DFT results

[PBEsol] Ca2CoWO6 (P21/c), no spin: volume = 11 Å³ per atom [experiment: Ca2CoWO6 (P21/c): volume 11.67 Å³/atom (diffraction)]
[PBEsol] Fe5Hg (Cmmm): volume = 13 Å³ per atom
[r2SCAN] MnFe₄Pt₃Pd₄ (Pmmm) (remark: not the ground state): volume = 14 Å³ per atom
[SCAN+rVV10] Sc₄BP₂ (I4/mmm): volume = 19 Å³ per atom
[SevenNet-l3i5 (machine-learned potential)] GdBiSO₂ (Cm): volume = 21 Å³ per atom
[LDA] cobalt phosphorus trisulfide (C2/m) (remark: doubtful: it relaxed to a cell whose proportions differ from the given one's by over 8%): volume = 16 Å³ per atom
[r2SCAN+D3(BJ)] Pd₃TeSSe₄ (P3m1), +1.5% (0001) biaxial strain: volume = 20 Å³ per atom
[LDA] C₂H₆Zn (P2₁/c), under 8 GPa pressure: volume = 6 Å³ per atom